Calculated properties

r2SCAN+D4 run on HgCl (mercury monochloride) (space group I4/mmm) finished: volume = 27 Å³ per atom; vs expt.: volume = 27.35 Å³/atom (diffraction)
DFT-PBE run on FeZn₂ (space group P4/mmm) finished: volume = 16 Å³ per atom
r2SCAN+rVV10 run on MnSn₂ (manganese distannide) (space group I4/mcm) finished: volume = 21 Å³ per atom; vs expt.: volume = 20.13 Å³/atom (diffraction)
DFT-r2SCAN run on Cs₂Ta₄O₁₁ (space group P-3m1) finished: volume = 15 Å³ per atom
DFT-r2SCAN run on K₂Si₂O₅ (dipotassium disilicate) (space group R3) finished: volume = 15 Å³ per atom; vs expt.: K2Si2O5 (Cc): volume = 15.15 Å³/atom (150 K, diffraction)
DFT-r2SCAN run on CsBa₂Ta₃O₁₀ (space group Amm2) finished: volume = 15 Å³ per atom
DFT-PBE run on HfPtBi (space group F-43m) finished: volume = 24 Å³ per atom
r2SCAN+rVV10 run on MgGa₂Te₄ (space group Pmn2₁) finished: volume = 32 Å³ per atom
DFT-r2SCAN run on Ca₂YGe₂Si₂ (space group P-4m2) finished: volume = 22 Å³ per atom
DFT-r2SCAN run on KLiMoO₄ (potassium lithium molybdate) (space group P6₃) finished: volume = 16 Å³ per atom
DFT-PBE run on Rb₂Mn₃S₄ (space group Ibam) finished: volume = 24 Å³ per atom
r2SCAN+rVV10 run on K₃Au₃As₂ (space group R-3m) finished: volume = 27 Å³ per atom
r2SCAN+rVV10 run on P₂O₅ (phosphoric anhydride) (space group Pmn2₁) finished: volume = 14 Å³ per atom; vs expt.: P2O5 (Pnma): volume = 11.50 Å³/atom (233 K, diffraction)
r2SCAN+rVV10 run on BaI₂ (barium diiodide) (space group P-3m1) finished: volume = 51 Å³ per atom; vs expt.: BaI2 (Pnma): volume = 42.18 Å³/atom (diffraction)
DFT-r2SCAN run on Cu₂TiCl₆ (space group P-3) finished: volume = 23 Å³ per atom
LAK run on SrMg5P4 (space group I-4m2) finished: volume = 22 Å³ per atom